Computed values

Q: What does r2SCAN give for NbVB4 (space group P6/mmm)?
A: The cell volume per atom is 8 Å^3/atom.

Q: What does r2SCAN+rVV10 give for Tl3TeBr7 (space group Cm)?
A: The cell volume per atom is 36 Å^3/atom.

Task: estimate the r2SCAN result for orthorhombic CaAu2P4 (space group #70).
Answer: cell volume per atom 22 Å^3/atom

Q: What does r2SCAN+rVV10 give for orthorhombic CsCuAm2S4 (space group #63)?
A: The cell volume per atom is 25 Å^3/atom.

Q: What does r2SCAN+rVV10 give for Ag2CdSnSe4 (space group Pm)?
A: The cell volume per atom is 28 Å^3/atom.

Task: estimate the r2SCAN+rVV10 result for Tl2CuAuSe4 (space group I-4).
Answer: cell volume per atom 27 Å^3/atom

Q: What does r2SCAN give for cubic NiCo5Te8 (space group #216)?
A: The cell volume per atom is 21 Å^3/atom.

Q: What does r2SCAN give for BaCaMgAu2 (space group I-4m2)?
A: The cell volume per atom is 28 Å^3/atom.

Q: What does r2SCAN give for Sc5Co2Ga (space group I4/mcm)?
A: The cell volume per atom is 19 Å^3/atom.

Task: estimate the r2SCAN result for tetragonal YCo2Ga2B (space group #123).
Answer: cell volume per atom 14 Å^3/atom

Task: estimate the r2SCAN+rVV10 result for rhombohedral Cs4CeAc3Se8 (space group #166).
Answer: cell volume per atom 37 Å^3/atom

Task: estimate the r2SCAN result for tetragonal MgRhPtSn (space group #119).
Answer: cell volume per atom 16 Å^3/atom

Q: What does r2SCAN give for tetragonal Y2Ni4InGe3 (space group #115)?
A: The cell volume per atom is 17 Å^3/atom.

Task: estimate the r2SCAN result for orthorhombic CaMnN2 (space group #62).
Answer: cell volume per atom 13 Å^3/atom

Task: estimate the r2SCAN+rVV10 result for monoclinic InAl2Cl8 (space group #12).
Answer: cell volume per atom 28 Å^3/atom

Q: What does r2SCAN give for orthorhombic Sc6CuAl5 (space group #65)?
A: The cell volume per atom is 19 Å^3/atom.

Q: What does r2SCAN give for orthorhombic ordered YGa1.5Al0.5 (space group #69)?
A: The cell volume per atom is 21 Å^3/atom.

Q: What does r2SCAN give for monoclinic Zn3Al4 (space group #12)?
A: The cell volume per atom is 16 Å^3/atom.

Q: What does r2SCAN+rVV10 give for Tl2RhCl6 (space group R-3)?
A: The cell volume per atom is 24 Å^3/atom.

Q: What does r2SCAN give for ZnMn4S8 (space group F-43m)?
A: The cell volume per atom is 19 Å^3/atom.

Q: What does r2SCAN+rVV10 give for rhombohedral AuSb3 (space group #166)?
A: The cell volume per atom is 26 Å^3/atom.
In the lab, AuSb3 (Im-3m) shows a volume of 28.09 Å³/atom (diffraction).

Task: estimate the r2SCAN+U result for monoclinic Ni2Mn3O8 (space group #12).
Answer: cell volume per atom 10 Å^3/atom

Q: What does r2SCAN give for rhombohedral SmCo12B6 (space group #166)?
A: The cell volume per atom is 10 Å^3/atom.

Q: What does r2SCAN+rVV10 give for rhombohedral LaScTe2 (space group #166)?
A: The cell volume per atom is 29 Å^3/atom.

Q: What does r2SCAN+U+rVV10 give for tetragonal WOI3 (space group #136)?
A: The cell volume per atom is 30 Å^3/atom.

Task: estimate the r2SCAN result for monoclinic KCuMgS2 (space group #13).
Answer: cell volume per atom 24 Å^3/atom

Q: What does r2SCAN give for tetragonal La2Pt3AuSb4 (space group #115)?
A: The cell volume per atom is 23 Å^3/atom.

Task: estimate the r2SCAN+U result for orthorhombic CaMn2O(PO4)2 (space group #62).
Answer: cell volume per atom 12 Å^3/atom

Task: estimate the r2SCAN+rVV10 result for monoclinic RaLa2Br8 (space group #12).
Answer: cell volume per atom 32 Å^3/atom

Task: estimate the r2SCAN result for monoclinic Li2BaGeSe2S2 (space group #5).
Answer: cell volume per atom 24 Å^3/atom

Q: What does r2SCAN+rVV10 give for triclinic C30H20Cu4N2O16 (space group #2)?
A: The cell volume per atom is 10 Å^3/atom.

Task: estimate the r2SCAN result for monoclinic Ca2Pd6Te (space group #12).
Answer: cell volume per atom 19 Å^3/atom